Simulation summary

compound; space group; system; theory; result; experiment
spinel cadmium ferrite; #227; -; r2SCAN+U; "calculated Eg^dir 2.44 eV; bandgap calculated with spin–orbit coupling (SOC) 2.39 eV"; "band gap = 2.3 eV (n-type); CdFe2O4 (alloy, Fd-3m): smallest direct gap = 2.1 eV (film, 130 nm, optical absorption)"
barium disulfide (BaS2); #15; (10-1) face; r2SCAN+rVV10; VBM depth below vacuum 5.0 eV; -
CsRh2P2(001) slab; #139; -; the study of adsorption in HSE06 (starting from r2SCAN's structures); "H adsorption energy (HSE06) 0.58 eV; HSE06 adsorption energy of CO -0.225 eV; HSE06 adsorption energy of H relative to that of CO 0.80 eV"; -
ThPt2Ge2; P4/nmm; -; r2SCAN meta-GGA; enthalpy of formation -1.0 eV/atom; -
Li4Ti5V3O16; Cm; -; r2SCAN+U; enthalpy of formation -2.9 eV/atom; -
HT-TiPtGe(112) slab; -; -; r2SCAN meta-GGA; electron work function 4.6 eV; -
barium digermanate (BaGe2O5); #64; -; HSEsol; "calculated Eg^dir 4.09 eV; bandgap calculated with spin–orbit coupling (SOC) 4.09 eV; crystal density 6.32 g/cc; energy above the convex hull of competing phases 25 meV/atom"; -
Pt5Ag6; #12; -; r2SCAN meta-GGA; "modulus of rigidity 48 GPa; Young's modulus E 131 GPa"; -
HgGaSbTe; #31; -; r2SCAN+rVV10; cell volume per atom 31 Å³ per atom; -
Y4HfN5; #79; -; r2SCAN meta-GGA; cell volume per atom 14 Å³ per atom; -
Cs2V5O13; #107; -; r2SCAN+U+rVV10; calculated Eg 1.4 eV; -
Mn6Fe7; #12; -; r2SCAN meta-GGA; "crystal density 7.38 g/cc; energy above the convex hull of competing phases 100 meV/atom; cohesive energy of the solid 3.90 eV/atom; N(EF) 0.66 per eV per atom"; -
Cu2CdSiSe3S; #31; -; r2SCAN meta-GGA; "hydrogenic donor ionization energy ED 19.5 meV; effective donor Bohr radius aD 36.0 angstrom; ε_static (point-charge screening) 10.2"; -
Ba8Au5; #12; -; r2SCAN meta-GGA; average energy of a set of vacancies 0.70 eV; -
Fe2Co5; #12; copper dissolved at low concentration; r2SCAN meta-GGA; "E_sol(Cu) 0.42 eV; copper solution energy E_sol at saturation 0.42 eV; change in crystal volume on incorporating a single copper impurity -0.4 Å3; change in heat of solution ΔH_sol on going from the elemental reference to saturation 0.00 eV"; -
RbAuSnSe3; #12; -; HSE06 hybrid DFT; calculated Eg 1.8 eV; -